As measured, Ba3Zr2S7 (P42/mnm) has a band gap of 1.28 eV (single crystal, 295 K, photoluminescence peak). Ruddlesden-Popper Ba3Zr2S7 (P42/mnm, no. 136) (on the r2SCAN+rVV10 structure) was studied in DD-RSH-CAM with spin-orbit coupling, where its calculated band gap equals 1.88 eV. Within MACE-MPA-0 (a learned potential that was trained on PBE), at its own relaxed structure and not DFT's, LuCo3 (R-3m, no. 166) is found to have an average volume per atom of 14.2 Å^3/atom. Within HSEsol, hauerite (MnS2) (Pa-3) is found to have a calculated Eg^dir of 2.32 eV. As measured, Cs2AgBiBr6 (Fm-3m) has a smallest direct gap of 2.5 eV (film, optical absorption). Within HSE06 with spin-orbit coupling, Cs2AgBiBr6 (Fm-3m, no. 225) (on the r2SCAN+rVV10 structure) is found to have a calculated Eg^dir of 2.36 eV. In the lab, Ni2B (I4/mcm) shows a volume of 8.82 Å³/atom (diffraction). Within rev-vdW-DF2, Ni2B (I4/mcm, no. 140) is found to have an average volume per atom of 8.7 Å^3/atom. Within RPBE, monoclinic K3YF6 is found to have a highest Γ-point phonon frequency including LO-TO splitting of 425 cm⁻¹. In the lab, TbScO3 (Pnma) shows a = 5.729, b = 7.917, c = 5.465 Å (diffraction, on the paper's own axes). Within revTPSS, orthorhombic perovskite TbScO3 is found to have a lattice parameter a of 5.737 Å, a b lattice parameter of 7.914 Å and a c-axis lattice parameter of 5.440 Å. In the lab, Ba2HgS5 (Pnma) shows a = 12.19, b = 8.677, c = 8.371 Å (293 K, diffraction, on the paper's own axes). Within HSE, Ba2HgS5 (Pnma, no. 62) is found to have a lattice parameter a of 12.199 Å, a b lattice parameter of 8.762 Å and a c-axis lattice parameter of 8.455 Å.